Calculations on orthorhombic ordered Mg0.75Zn0.25O [Cmmm] (under 4 GPa) with DFT-LDA yield a calculated bandgap energy of 3.59 eV. With DFT (PBEsol), we obtain for rhombohedral Si4GePt3 [R3] a calculated bandgap energy of 0.00 eV. With PET-OMat-S (machine-learned potential), we obtain for trigonal VReP2 [P-3m1] a Hill shear modulus of 112.4 GPa, an isotropic Young's modulus in the Voigt–Reuss–Hill (VRH) scheme of 277.1 GPa, a second-order elastic constant C11 of 237.4 GPa, a second-order elastic constant C12 of 81.83 GPa, a second-order elastic constant C13 of 170.6 GPa and a second-order elastic constant C33 of 361.6 GPa. With DFT (PBEsol), we obtain for tetragonal FePdCu2 [P4mm] (uniaxial ε_[100] = +2%, ε⊥ = 0) (remark: without LO-TO splitting) a highest Γ-point phonon frequency of 256 cm^-1. With DFT (PBEsol), we obtain for anatase TiO2 [I41/amd] (+0.8% uniaxial strain along [001]) an atomic volume of 11.3 A^3/atom. In experiments on unstrained TiO2 (I41/amd), the volume is 11.37 Å³/atom (298 K, diffraction). Calculations on triclinic RbCdYBr5Cl [P1] with DFT (PBEsol) yield an ε(0) of 7.4. Calculations on monoclinic CoFBr [P2_1/m] with r2SCAN meta-GGA yield a magnetic moment of 1.00 μB per atom. With r2SCAN meta-GGA, we obtain for β-hafnium molybdate (-1% biaxial strain parallel to (001)) (remark: doubtful: two programs disagree under PBEsol) a lattice parameter b of 7.802 Å. In the lab, HfMo2O8 (C2/c) shows a = 11.414, b = 7.91, c = 7.439 Å (powder X-ray diffraction, on the paper's own axes). Calculations on rhombohedral ordered Cd0.25Zn0.75Se [R3m] (-2.4% biaxial strain parallel to (11-20)) with r2SCAN meta-GGA yield a lowest q = 0 optical phonon frequency ν_opt (minus sign if imaginary) of 30.74 cm^-1. With DFT (PBEsol), we obtain for hexagonal Zr4C2SbS [P-6m2] an atomic volume of 16.2 A^3/atom. Calculations on calcite CaCO3 [R-3c] (at 2.5 GPa) with SCAN yield a calculated minimum direct band gap of 5.901 eV. Calculations on BeCd2O3 [Imm2] (-1.6% biaxial strain in the (001) plane) with r2SCAN meta-GGA yield an atomic volume of 12.2 A^3/atom.